Calculated properties

formula & space group & system & theory & remark & net magnetization [Bohr magnetons per atom] & experiment \\
\hline
AgCrTe$_{4}$ & P2/m, no. 10 & - & PBEsol & - & 0.00 & - \\
B$_{2}$Fe$_{5}$Si & I4/mcm, no. 140 & pressurized to 3 GPa & r2SCAN & - & 1.32 & B2Fe5Si (tetragonal Cr5B3 type, I4/mcm) at ambient pressure: saturation moment per atom 1.133 μB (ceramic, 5 K, SQUID magnetometry) \\
CrN$_{5}$Zr$_{4}$ & R-3m, no. 166 & - & BEEF-vdW & - & 0.21 & - \\
AlCoU & P-62m, no. 189 & biaxial ε$_{∥}$ = +0.75%, (0001) plane & PBEsol & doubtful & 0.33 & - \\
Co$_{3}$Cu$_{4}$Fe$_{3}$ & P3m1, no. 156 & at the lattice parameters of Fe$_{3}$Co$_{3}$Pd$_{4}$ & PBEsol & - & 1.30 & - \\
Fe$_{4}$HfZr & F-43m, no. 216 & - & LDA & - & 0.51 & - \\
InPt$_{2}$U$_{2}$ & P4/mbm, no. 127 & - & rev-vdW-DF2+SOC & not the ground state & 0.51 & - \\
Co$_{7}$MnNi$_{2}$ & P3m1, no. 156 & - & PBEsol & doubtful & 1.06 & - \\
CsOsF6 & R-3m & +1% uniaxial strain along [1-100], other dimensions held & TPSS & - & 0.38 & - \\
full-Heusler Co$_{2}$CrGe & - & - & LDA & - & 0.97 & - \\
Co$_{4}$Ge$_{6}$V & I-42m, no. 121 & - & PBEsol & - & 0.27 & - \\
manganese ditelluride (MnTe$_{2}$) & P6$_{3}$mc, no. 186 & at the lattice parameters of TiTe$_{2}$ & MS-B86bl & - & 1.04 & - \\
CCoFe$_{2}$Lu & P4/mmm, no. 123 & at the lattice parameters of ScFe$_{2}$CoC & r2SCAN & doubtful: a control may not isolate what it is meant to, or may not be quite as described & 0.93 & - \\
InNiPd$_{2}$ & P4/mmm, no. 123 & at the lattice parameters of Pd$_{2}$AuIn & r2SCAN & - & 0.20 & - \\
Br$_{6}$CdNi$_{2}$ & P-31m, no. 162 & - & r2SCAN+rVV10+SOC & - & 0.44 & - \\
GeMn$_{3}$ & P6$_{3}$/mmc, no. 194 & +1.6% axial strain in the [1-100] direction & EV93 & - & 1.22 & unstrained GeMn3 (D0_22, I4/mmm): saturation moment per atom 0.23 μB (298 K, composition Mn3.4Ge) \\